ZrSe (space group P6$_{3}$/mmc) was studied in LAK (remark: doubtful), where its Fermi velocity averaged over the Fermi surface equals 3.765 10⁵ m/s. Within r2SCAN meta-GGA, cubic cesium lead trichloride is found to have a cell volume per atom of 36.1 A^3/atom. Experimentally, it has a volume of 35.22 Å³/atom (diffraction). Within GFN1-xTB (tight binding), tungsten trisulphide (space group Pm$\bar{3}$m) (+1.2% biaxial strain in the (111) plane) is found to have an energy difference ΔE with respect to the unstrained lattice of 2.813 meV per atom and a mean in-plane normal stress in the tension-positive convention of 1.434 GPa. Within PET-MAD-S 1.6 (machine-learned potential), wurtzite Si$_{0.5}$Ge$_{0.5}$ (space group P6$_{3}$mc) is found to have a cell volume per atom of 21.4 A^3/atom. Within DFT (PBEsol), PtNiAgCu$_{5}$ (space group Pmm2) (+0.75% uniaxial strain along [001]) is found to have a calculated band gap of 0.00 eV. Within DFT (PBE), ZrSi$_{2}$O$_{6}$ (space group C222) (+3.6% biaxial strain in the (001) plane) is found to have a cell volume per atom of 17.8 A^3/atom. Au2PbS3 (space group Cc) was studied in PBE+D3, where its direction-averaged hole mass m$_{h}$ (harmonic mean) equals 0.393 m_e. HfO₆RuSr₂ (space group I4/m) ((001) in-plane biaxial strain of -1%) was studied in DFT (PBE), where its density of states within about 0.2 eV of the Fermi energy equals 0.266 states/eV per atom, its spin polarization near E$_{F}$ equals -98.34 % and its largest local spin magnetic moment μ$_{spin}$ equals 1.402 μ_B. In2O3 (space group Pnma) was studied in DFT-LDA (remark: doubtful: it includes the strain energy of another functional's geometry), where its relative energy vs. the Ia$\bar{3}$ polymorph equals 208.6 meV per atom. Within DFT (PBE), Pb$_{3}$HfZr$_{2}$O$_{9}$ (space group Cmmm) is found to have a cell volume per atom of 14.6 A^3/atom. PbSi$_{5}$Ge$_{4}$C$_{2}$ (space group Cm) (+1.5% biaxial strain in the (001) plane) was studied in DFT-LDA, where its density of states within about 0.4 eV of the Fermi energy equals 0.118 states/eV per atom. Within SevenNet-l3i5 (machine-learned potential), NbSi$_{7}$C$_{8}$ (space group R3m) is found to have a formation enthalpy of -0.18 eV/atom.